Calculated properties

With DFT-PBE, we obtain for α-NaFeO2-type potassium bismuth sulfide a V/N of 27.9 Å³/atom. When it is measured, the volume is 27.18 Å³/atom (293 K, diffraction). With rigid-ion Morse (force field), we obtain for CaTiO3 (Pm-3m) (on the lattice of SrTiO3) a shear modulus (VRH average) of 87.40 GPa, an isotropic Young's modulus in the Voigt–Reuss–Hill (VRH) scheme of 215.3 GPa, an elastic stiffness constant C11 of 215.8 GPa, an elastic stiffness constant C12 of 92.68 GPa and an elastic stiffness constant C44 of 110.6 GPa. In the lab, unstrained CaTiO3 (Pnma) shows a shear modulus of 106 GPa (ultrasonic interferometry). Calculations on orthorhombic Sr₂ZrPbO₆ (Pmm2) with DFT-PBEsol yield an effective mass of electrons of 0.29 mₑ. With GLLB-SC, we obtain for monoclinic SrC₂N₂S₂ (C2/c) (-3% equibiaxial strain in (001)) a theoretical band gap E_g of 6.14 eV. Calculations on GaP (gallium phosphide) with DFT-PBEsol yield a V/N of 20.1 Å³/atom. When it is measured, the volume is 20.24 Å³/atom (diffraction). Calculations on orthorhombic ZrPtSi (Pnma) (-1.5% equibiaxial strain in (001)) with DFT-PBEsol (remark: without LO-TO splitting) yield an ω_max(Γ) of 391 cm^-1. With GW (G0W0 from PBEsol), we obtain for tetragonal Ga₂AlPAs₂ (I4̄m2) (+3% biaxial (001) strain at constant perpendicular cell length) a theoretical band gap E_g of 1.25 eV. With PET-MAD-S 1.6 (machine-learned potential), we obtain for rhombohedral TiNb₄C₂N₃ (R3m) a shear modulus (VRH average) of 108.2 GPa, an isotropic Young's modulus in the Voigt–Reuss–Hill (VRH) scheme of 283.2 GPa, an elastic stiffness constant C11 of 377.0 GPa, an elastic stiffness constant C12 of 152.0 GPa, an elastic stiffness constant C13 of 202.3 GPa and an elastic stiffness constant C33 of 353.6 GPa. With rigid-ion Morse (force field), we obtain for tetragonal rutile tin dioxide (+1.5% biaxial (110) strain at constant perpendicular cell length) a lowest zone-center optical phonon frequency (negative if imaginary) of 167.2 cm^-1. Calculations on CdZnSe2 (R3m) (+3% biaxial strain in the (0001) plane) with Stillinger-Weber (force field) (remark: without LO-TO splitting) yield an ω_max(Γ) of 306 cm^-1. With DFT-PBEsol, we obtain for orthorhombic BaPbSn₂O₆ (Amm2) (-1% equibiaxial strain in (001)) a V/N of 13.7 Å³/atom. With rSCAN, we obtain for InN (indium nitride) an elastic stiffness constant C44 of 54.92 GPa, a Voigt-Reuss-Hill Poisson ratio ν_VRH of 0.316, an empirical Vickers hardness estimate of 9.073 GPa, a longitudinal sound speed in the polycrystalline material of 5.703 km/s, a transverse acoustic velocity v_T in polycrystalline form of 2.959 km/s and a Θ_D (elastic) of 394.7 K. Measurements on it find a Vickers hardness of 11.2 GPa and a Debye temperature of 660 K (wurtzite, calorimetric, calorimetry). Measurements on InN (P63mc) find a C44 of 55 GPa (film, grazing-incidence inelastic x-ray scattering). With DFT-r2SCAN, we obtain for tetragonal ZrGeO₄ (zirconium germanate) (I4̄m2) a V/N of 12.4 Å³/atom. When ZrGeO4 (I41/a) is measured, the volume is 10.41 Å³/atom (diffraction). Calculations on trigonal NiZnGa₂ (P3̄m1) (pressurized to 6 GPa) with PET-MAD-S 1.6 (machine-learned potential) yield a lowest zone-center optical phonon frequency (negative if imaginary) of 132.4 cm^-1. Calculations on monoclinic YSc₃AlN₅ (Cm) with DFT-PBE (remark: doubtful: the gap is so narrow that the bands may be inverted) yield an effective mass of electrons of 0.27 mₑ. With DFT (LDA), we obtain for monoclinic Mg₄Zn₃O₇ (Cm) (uniaxial [001] strain of +3%) (remark: doubtful) a directional harmonic mean hole mass ⟨1/m_h*⟩⁻¹ of 1.095 mₑ. With TPSS, we obtain for tetragonal VHf₂NbO₈ (I4̄) a magnetic moment per atom of 0.17 μ_B/atom. Calculations on rhombohedral BiRuLa₂O₆ (R3) (pressurized to 7.5 GPa) with SCAN yield a density of states within about 0.2 eV of the Fermi energy of 0.326 states/eV per atom, a spin polarization P close to the Fermi level of -99.99 % and a maximum local spin moment of 0.788 Bohr magnetons. Calculations on trigonal InGaAlP₃ (P3m1) with PET-OMAD-S (machine-learned potential) yield an elastic stiffness constant C44 of 31.54 GPa, a Voigt-Reuss-Hill Poisson ratio ν_VRH of 0.288, an empirical Vickers hardness estimate of 5.512 GPa, a longitudinal sound speed in the polycrystalline material of 5.649 km/s, a transverse acoustic velocity v_T in polycrystalline form of 3.083 km/s and a Θ_D (elastic) of 365.7 K. With PBEsol+D3(BJ), we obtain for a nanosheet of InS (indium monosulfide) (+0.8% in-plane uniaxial strain perpendicular to the shortest lattice vector) a theoretical E_g (direct) of 1.659 eV. With HSE06@PBE, we obtain for Al2B2N3As (Pmm2) (at 8 GPa) a theoretical band gap E_g of 0.91 eV. With SCAN, we obtain for cubic AuAg₂Sn (Fm3̄m) a density of states within about 0.2 eV of the Fermi energy of 0.269 states/eV per atom and a mean carrier speed at the Fermi energy of 11.94 10⁵ m/s. Calculations on orthorhombic Pb₄SSeTe₂ (Pmm2) with DFT-PBE (remark: without LO-TO splitting) yield an ω_max(Γ) of 160 cm^-1. With HSE06@PBE, we obtain for Sr4PdO6 (R-3c) a theoretical band gap E_g of 3.24 eV. Calculations on Si (silicon) with MACE-MPA-0 (machine-learned potential) yield an empirical Vickers hardness estimate of 7.427 GPa, a longitudinal sound speed in the polycrystalline material of 8.158 km/s, a transverse acoustic velocity v_T in polycrystalline form of 4.642 km/s and a Θ_D (elastic) of 561.9 K. Measurements on Si (Fd-3m) find a microindentation hardness of 1150 kgf/mm², a longitudinal speed of sound of 9101 m/s, or 9.101 km/s, a transverse speed of sound of 5.84 km/s and a Debye temperature of 640 K (diamond, 300 K). Calculations on B2 MgAg (pressurized to 2 GPa) with r2SCAN+rVV10 yield a density of states within about 0.2 eV of the Fermi energy of 0.258 states/eV per atom and a mean carrier speed at the Fermi energy of 13.87 10⁵ m/s. Calculations on CsAu2I3 (Cmcm) with DFT-PBE yield a directional harmonic mean hole mass ⟨1/m_h*⟩⁻¹ of 1.351 mₑ. Calculations on anatase-type zirconia (I4₁/amd) with DFT-HSE06 yield a theoretical E_g (direct) of 5.856 eV. Experiment gives ZrO2 (monoclinic, P21/c) a smallest direct gap of 5.3 eV (electron energy loss spectroscopy). Calculations on hexagonal HfMoN₂ (P6̄m2) (uniaxial [11̄00] strain of -3%) with DFT-PBE yield a cell length a of 2.899 angstrom, a unit-cell edge length c of 5.854 angstrom, a calculated density of 11.56 g/cm^3, an avg. NN distance r_NN of 2.182 angstrom, a min. N–1NN distance of 2.145 angstrom and a largest N–ligand distance in the first coordination shell of 2.321 angstrom. With DFT (LDA), we obtain for V3Te4 (C2/m) (on the lattice of V3Se4) a density of states within about 0.2 eV of the Fermi energy of 0.716 states/eV per atom. Calculations on hexagonal NbSeTe (P6₃mc) with PBE+D3(BJ) yield an elastic stiffness constant C33 of 75.52 GPa, an elastic stiffness constant C44 of 9.01 GPa and a Voigt-Reuss-Hill Poisson ratio ν_VRH of 0.285. Calculations on HfVO4 (Pmn21) with MACE-MPA-0 (machine-learned potential) yield a bulk modulus B_0 of 141 GPa.